Calculated properties

Formula & Space group & Case & Functional & Remark & Result & experiment \\
\hline
Ca2Bi2Mg2O9 & #165 & - & DFT-PBEsol & - & V/N 13.1 Å^3/atom & - \\
GdBi3O6 & #15 & - & DFT (r2SCAN) & - & maximum atomic magnetic moment μ_max 6.86 Bohr magnetons; saturation magnetization 0.00 T; energy gain of the FM state over the most stable alternative spin configuration -1 meV per magnetic atom & - \\
Ca2Rh6B & Fm-3m & (311) surface & DFT-PBEsol & - & γ_surf 1.92 J/m^2 & - \\
Ba3Cu2O6 & #139 & - & DFT (r2SCAN) & - & modulus of elasticity in shear 49 GPa; tensile modulus 126 GPa & - \\
forsterite (dimagnesium silicate) & - & - & hybrid DFT (HSE06) & - & computed electronic band gap 6.78 eV & optical gap 8.4 eV (optical absorption and reflectivity) \\
SrNiTeO6 & #149 & - & r2SCAN+U & - & magnetic moment 0.00 μ_B/atom & - \\
Li3CuS2 & P42/mcm & Ni on Cu's site & the study of a defect (r2SCAN, against HSE06's band edges) & - & energy of formation of the defect with the Fermi energy at the gap centre, in the growth limit that favours it 1.08 eV & - \\
TiMoGa2Ge2 & #1 & - & DFT (r2SCAN) & - & modulus of elasticity in shear 97 GPa; tensile modulus 238 GPa & - \\
Sr4Hf3Si(BO3)8 & #2 & - & r2SCAN+rVV10 & - & density 5.00 g/cc; energy of cohesion 6.94 eV atom⁻¹ & - \\
LaCoSi & #129 & - & DFT-PBEsol & - & bulk modulus B0 59 GPa & - \\
cubic spinel zinc indate & - & - & DFT (r2SCAN) & - & modulus of elasticity in shear 64 GPa; tensile modulus 170 GPa & - \\
disodium tetrahydrogen orthotellurate & #12 & - & r2SCAN+rVV10 & - & ΔEf -1.38 eV atom⁻¹ & - \\
Sr2ZnTeO6 & P21/c & - & DFT (r2SCAN) & - & density 6.13 g/cc; decomposition energy (negative if stable) 6 meV per atom; energy of cohesion 4.67 eV atom⁻¹ & - \\
NiPtCuIn & Pmmm & (111) surface, sites: 2 & the study of adsorption in the RPA (on RPBE's orbitals and structures) & - & RPA energy of CO bound to a single surface atom minus that at its lowest-energy other site -0.11 eV & - \\
CsNiO2 & #122 & - & r2SCAN+U & - & computed direct gap Eg^dir 1.80 eV & - \\
LiBaSr2CuSc2O5Te2 & #119 & - & DFT (r2SCAN) & - & bulk modulus B0 81 GPa & - \\
CuMgHgAlTe4 & #82 & - & DFT (r2SCAN) & - & ΔEf -0.51 eV atom⁻¹ & - \\
Ca4Sc7HfZr4AsS23 & #1 & - & r2SCAN+rVV10 & - & bulk modulus B0 49 GPa & - \\
Ac3Th5O14 & #166 & - & DFT (r2SCAN) & the magnetic order is undecided & maximum atomic magnetic moment μ_max 0.02 Bohr magnetons; saturation magnetization 0.03 T; abs((N_↑ − N_↓)/(N_↑ + N_↓)) at EF 46 % & - \\
Rh2TiIn & #139 & (112) slab & DFT (r2SCAN) & - & electron work function 4.44 eV & - \\
Pt4AsTe3 & #166 & - & DFT (r2SCAN) & - & ΔEf -0.34 eV atom⁻¹ & - \\
Ba7Cd2Te8 & R-3m & - & r2SCAN+rVV10 & - & magnetic moment 0.00 μ_B/atom & - \\
Ni6SnSb & P-6m2 & - & DFT (r2SCAN) & - & density 9.81 g/cc; decomposition energy (negative if stable) 22 meV per atom; energy of cohesion 4.32 eV atom⁻¹; electronic density of states at the Fermi level N(EF) 0.56 per eV per atom & - \\
RbSnGeSiP3 & #36 & - & hybrid DFT (HSE06) & - & computed direct gap Eg^dir 1.89 eV & - \\
ordered LaCuTe1.5Se0.5 & #4 & - & r2SCAN+rVV10 & - & magnetic moment 0.00 μ_B/atom & - \\
molybdic anhydride & #161 & - & r2SCAN+U & - & density 4.51 g/cc; decomposition energy (negative if stable) -35 meV per atom & MoO3 (orthorhombic, Pnma): density 4.6 g/cm³ \\
ordered Hf0.8Ti0.2N & #87 & - & DFT (r2SCAN) & - & ΔEf -1.89 eV atom⁻¹ & - \\
ordered Rb1.5K0.5PdTeO5 & #59 & - & DFT (r2SCAN) & - & computed electronic band gap 1.83 eV & - \\
NaAl3Si2F18 & #164 & - & DFT (r2SCAN) & - & ΔEf -3.56 eV atom⁻¹ & - \\
Fe22GaB6 & #225 & - & DFT (r2SCAN) & - & maximum atomic magnetic moment μ_max 3.10 Bohr magnetons; saturation magnetization 2.09 T; abs((N_↑ − N_↓)/(N_↑ + N_↓)) at EF 44 %; energy gain of the FM state over the most stable alternative spin configuration 85 meV per magnetic atom & - \\
platinum monosilicide & #140 & - & DFT (r2SCAN) & - & ΔEf -0.60 eV atom⁻¹ & PtSi (Pnma): formation enthalpy -120 kJ/mol (298.15 K) \\
WRu2Ir & P4/mmm & - & DFT (r2SCAN) & - & root mean square Fermi velocity 5.60 10⁵ m/s; a-axis plasma frequency 6.27 eV; plasma frequency along the b axis 6.27 eV; ωp (E ∥ c) 6.13 eV & - \\